{"compound": "CdCl3Rb", "space_group": "P63/mmc, hexagonal", "method": "PET-MAD-S 1.6 (machine-learned potential)", "heat of formation [eV per atom]": -1.8, "observed": "CdCl3Rb (Pnma): formation enthalpy -856.3 kJ/mol (by solution calorimetry)"}
{"compound": "BHf3In", "space_group": "Pm-3m, cubic", "method": "DFT (PBEsol)", "heat of formation [eV per atom]": -0.4}
{"compound": "GaBiS2", "space_group": "P2/c", "method": "DFT (PBEsol)", "heat of formation [eV per atom]": -0.5}
{"compound": "Cd2S3SeZn2", "space_group": "Amm2, orthorhombic", "method": "r2SCAN meta-GGA", "heat of formation [eV per atom]": -0.9}
{"compound": "AsGa3N2", "space_group": "P63mc, hexagonal", "method": "HSE06 hybrid DFT", "remark": "doubtful: it includes the strain energy of another functional's geometry", "heat of formation [eV per atom]": -0.2}
{"compound": "Al2BIn3Sb6", "space_group": "Pmm2, orthorhombic", "method": "r2SCAN meta-GGA", "heat of formation [eV per atom]": -0.1}
{"compound": "BaNiZn2", "space_group": "R3m, rhombohedral", "method": "r2SCAN meta-GGA", "heat of formation [eV per atom]": -0.2}
{"compound": "Ga5InSi2Sr4", "space_group": "Imm2, orthorhombic", "method": "GAM", "heat of formation [eV per atom]": -0.1}